Calculated properties

Crystal, Symmetry, Case, Method, Remark, Result, experiment
ordered Al1.5Ga0.5Se3, No. 8, "(001) biaxial strain, ε = +1.5%", HSEsol, -, calculated smallest direct gap 2.995 eV, -
ReRb3O4, No. 44, -, DFT-PBEsol, -, calculated smallest direct gap 1.845 eV, -
MgHg2ZnS4, R3m, -, PBEsol+U, -, calculated smallest direct gap 0.504 eV, -
La4N2O3, No. 12, "(001) biaxial strain, ε = +2.4%", DFT-HSE06, -, "calculated smallest direct gap 2.923 eV; energy relative to the unstrained cell 9.338 meV/atom; mean in-plane stress, positive in tension 3.253 GPa", -
C40 chromium disilicide, No. 180, +0.5% [0001] uniaxial strain, DFT (LDA), -, calculated smallest direct gap 0.508 eV, unstrained CrSi2 (P6222): smallest direct gap 0.67 eV (optical absorption)
C2H6N10S2, No. 2, -, HSEsol, -, calculated smallest direct gap 3.425 eV, -
Ga2B2N3As, No. 44, -, DFT-HSE06, -, calculated smallest direct gap 2.812 eV, -
SrNb2O6 (strontium metaniobate), No. 162, -, DFT-HSE06, -, calculated smallest direct gap 5.408 eV; median energy of the optical transitions 9.842 eV, "SrNb2O6 (P21/c): band gap 4.18 eV (powder, UV-vis diffuse reflectance absorption edge)"
Mg3Cd3S4Se2, P3m1, -, GLLB-SC, -, calculated smallest direct gap 2.720 eV, -
SnSi4O9, No. 5, -, DFT-HSE06, -, calculated smallest direct gap 4.567 eV; shear modulus (Hill average) 72.29 GPa; Young's modulus (Hill average) 182.3 GPa; Poisson's ratio (Hill average) 0.261; longitudinal speed of sound in a polycrystal 7.486 km/s; transverse speed of sound in a polycrystal 4.258 km/s, -
AlGaInSb3, No. 8, "+3% [001] uniaxial strain, lateral dimensions fixed", DFT-PBEsol, doubtful: the gap is so narrow that the bands may be crossed or inverted, calculated smallest direct gap 0.033 eV, -
Sc2AlBN4, Pm, -, MS2, -, calculated smallest direct gap 2.433 eV, -
C4Br2F6Te, No. 15, -, CAM-B3LYP+SOC, -, calculated smallest direct gap 6.427 eV, -
Ruddlesden-Popper strontium orthotitanate, -, "(001) biaxial strain, ε = +1.5%", DFT-PBEsol, -, calculated smallest direct gap 2.076 eV, -
CaSr2I6, No. 12, -, DFT (LDA), -, calculated smallest direct gap 3.638 eV, -
ordered In0.5Al0.5S, No. 122, -, DFT-HSE06, -, calculated smallest direct gap 2.432 eV, -